First-principles data

Ruddlesden-Popper Ba2ZrO4 (space group I4/mmm), Ga substituting for Zr, 1 in 5 by HSE06 (remark: doubtful: a hybrid seldom loses a moment, so this one has probably kept a false state from its start) => calculated max. energy gap near E_F 4.918 eV, calculated occupied-unoccupied gap 0.000 eV, net magnetic moment of the simulation cell (spin only) 0.000 Bohr magnetons, maximum local spin moment 0.000 Bohr magnetons
K4H3Cl (space group Cmmm) by HSE06 => calculated max. energy gap near E_F 4.719 eV, calculated occupied-unoccupied gap 4.719 eV
Zn3Ga2Se6 (space group R3), neutral Ga vacancy (site 1 of 2), 44-atom cell by TASK (remark: doubtful: the moment doesn't fit the electron count, so bands are partly filled on this k-mesh) => calculated max. energy gap near E_F 2.363 eV, calculated occupied-unoccupied gap 0.000 eV
OsCs2O2F4 (space group I4/mmm), nitrogen substitutional on oxygen (N(O)), sublattice concentration 1/8 by DD-PBE0 (remark: doubtful) => calculated max. energy gap near E_F 4.707 eV, calculated occupied-unoccupied gap 4.707 eV, net magnetic moment of the simulation cell (spin only) 1 Bohr magnetons, maximum local spin moment 1.237 Bohr magnetons
MgCN2 (space group R-3m), selenium substitutional on magnesium (Se(Mg)), with 25% selenium by LDA => calculated max. energy gap near E_F 1.102 eV, calculated occupied-unoccupied gap 1.102 eV
Sn2HfS6 (space group P-3m1) by r²SCAN+D3(BJ) => calculated max. energy gap near E_F 1.506 eV, calculated occupied-unoccupied gap 1.506 eV
tetragonal TiSrO3 by DSH => calculated max. energy gap near E_F 4.377 eV, calculated occupied-unoccupied gap 4.377 eV [observed: band gap 3.26 eV (perovskite, single crystal, 3 K, optical absorption)]
ilmenite-type SnZnO3 (space group R-3), carbon substitutional on zinc (C(Zn)), sublattice concentration 1/8 by r²SCAN => calculated max. energy gap near E_F 1.142 eV, calculated occupied-unoccupied gap 0.952 eV [observed: undoped SnZnO3 (R-3): optical gap 3.7 eV (at an unstated temperature, by optical absorption)]